Crystal  Symmetry  Case  Theory  Result  lab value
orthorhombic NaCuMoO5H  No. 62  -  DFT-r2SCAN  crystallographic density D_x 4.04 g/cc; formation energy ΔE_cp relative to the most competing phases 6 meV per atom; cohesive energy E_c 4.70 eV/atom  -
triclinic C3HN2Br2  No. 2  spin-restricted  r²SCAN+D4  crystallographic density D_x 2.59 g/cc  -
orthorhombic PdTl2Br4  No. 51  -  r²SCAN+rVV10  formation energy per atom -0.7 eV/atom  -
K2Mn2FeS4  Ccc2  -  DFT-PBE  crystallographic density D_x 3.12 g/cc; cohesive energy E_c 3.83 eV/atom  -
orthorhombic phosphoryl nitride  No. 29  -  r²SCAN+rVV10  formation energy per atom -1.1 eV/atom  PON (alloy, I-42d): formation enthalpy = -371.7 kJ/mol (298 K, high-temperature solution calorimetry in sodium molybdate melt)
rhombohedral Ni3GeB2O12C2  No. 148  -  DFT-r2SCAN  atomic volume 9 Å³/atom  -
monoclinic AlNi3Li4O8  No. 12  -  DFT-r2SCAN  atomic volume 8 Å³/atom  -
tetragonal InCsTe2  No. 140  -  DFT-r2SCAN  modulus of rigidity (G) 10 GPa; Young's modulus 24 GPa  -
wurtzite-derived Mg2SbN3  No. 36  -  DFT-HSE06  magnetic moment per atom 0.0 μB per atom  -
triclinic V2CuAg2BaO8  No. 2  -  DFT-r2SCAN  atomic volume 14 Å³/atom  -
cubic RuScBa2O6  No. 225  -  DFT-HSE06  atomic volume 13 Å³/atom  -
hexagonal Rh7Ge  No. 187  -  DFT-r2SCAN  crystallographic density D_x 11.95 g/cc; cohesive energy E_c 5.35 eV/atom; total DOS at the Fermi energy 0.919 per eV per atom  -
monoclinic Ge2RuI6  No. 12  -  r²SCAN+rVV10  formation energy ΔE_cp relative to the most competing phases 38 meV per atom  -
BaCuO2  Cmcm  -  r²SCAN+rVV10  computed direct gap E_g^dir 1.16 eV  -
tetragonal Cu3Pt2IrMn2  No. 123  -  DFT-r2SCAN  formation energy per atom -0.3 eV/atom  -
Ba6Cr5Ge5O24  I41/a  -  r²SCAN+U  computed VBM–CBM gap 1.8 eV  -
trigonal TiLi2P2  No. 164  -  DFT-r2SCAN  computed VBM–CBM gap 0.0 eV  -
CsCoO2  I4/mmm  -  a learned potential, on a structure that the potential relaxed and DFT didn't  volume after relaxation with a machine-learning interatomic potential instead of DFT 21.51 Å³/atom; E_f (MLIP energy and geometry, not DFT-relaxed) -1.313 eV/atom; MLIP energy above competing phases (MLIP-relaxed structure, no DFT relaxation) 136 meV per atom  -
MgMn2Sb2  P42/nmc  -  r²SCAN+rVV10  maximum local magnetic moment 4.17 μ_B; spontaneous magnetization 0.00 T; energy by which FM order is favored over the best competing order -312.3 meV per magnetic atom  -
cubic InPd3  No. 221  -  DFT-r2SCAN  modulus of rigidity (G) 39 GPa; Young's modulus 107 GPa  -
rhombohedral potassium hexachloroniobate(V)  No. 146  -  DFT-HSE06  computed direct gap E_g^dir 3.30 eV  -
rhombohedral AuLuO2  No. 166  -  DFT-r2SCAN  atomic volume 16 Å³/atom  -
KInGeTe4  I-4  -  DFT-r2SCAN  computed VBM–CBM gap 1.3 eV  -
Cu5Cd2O8  Immm  -  DFT-r2SCAN  atomic volume 13 Å³/atom  -